DFT results

- CaIrO3-type MgGeO3: HSE calculated energy gap 4.80 eV; vs expt.: MgGeO3 (Pbca): optical gap 5.68 eV (polycrystal, 295 K, diffuse reflectance)
- Ni5Ge in P-1: SevenNet-l3i5 (machine-learned potential) mean atomic volume 11.2 Å³ per atom
- Al4NP2As in Pmm2: WC (remark: doubtful) effective mass of electrons 0.21 m_e
- Bi3AlTe6 in R3m: r2SCAN+D3(BJ) enthalpy of formation -0.28 eV/atom
- Zn2SeTe in P3m1: HSE calculated min. direct gap 1.501 eV; vs expt.: ZnSe0.5Te0.5 (alloy, F-43m): band gap 2.12 eV
- Mg4SSe2Te in P-4m2, -0.8% uniaxial strain along [110]: GGA-PBEsol total (electronic + ionic) dielectric constant 7.5
- V3B4 in Immm, on the lattice of Mo3B4: MVS mean density of states in a window of roughly ±0.2 eV centred on EF 0.471 states/eV per atom
- Rh2ZnB2 in I4/mmm: GGA-PBEsol C33 327.3 GPa, C44 137.4 GPa, unscreened plasma energy averaged over polarisation directions 3.479 eV, basal-plane Drude plasma energy ħω_p 4.041 eV, Drude plasma energy ħω_p along the c axis 1.907 eV, orientationally averaged ρλ figure of merit 19.91 10⁻¹⁶ Ω m²
- Pd3Si in Pm-3m, on the lattice of Ni3Si: GGA-PBEsol (remark: without LO-TO splitting) ω_max(Γ) 450 1/cm
- VO in P-62m: MS2 mean atomic volume 9.9 Å³ per atom; vs expt.: VO (Fm-3m): volume 8.57 Å³/atom (diffraction)
- MnSn2 in P4/mmm: GGA-PBEsol (remark: not the ground state) total magnetic moment per atom 0.99 Bohr magnetons per atom
- In2Al3P4As in Imm2: GGA-PBEsol (remark: doubtful) effective mass of electrons 0.34 m_e
- ZrAgZn2 in F-43m: PBEsol+SOC mean density of states in a window of roughly ±0.2 eV centred on EF 0.370 states/eV per atom, avg. Fermi velocity vF 6.271 10⁵ m/s
- VNbC2 in P-6m2: HISS mean density of states in a window of roughly ±0.2 eV centred on EF 0.442 states/eV per atom, avg. Fermi velocity vF 5.647 10⁵ m/s
- BiTe2 in C2/m: r2SCAN+D3(BJ) density 7.314 g cm⁻³, mean NN distance 2.866 angstrom, cell length a 18.34 angstrom, unit-cell parameter b 4.426 angstrom, lattice parameter c 13.22 angstrom, interaxial angle β in the conventional cell 128.2 deg
- ordered AlP0.5As0.5 in C2/m: GGA-PBEsol (remark: without LO-TO splitting) ω_max(Γ) 455 1/cm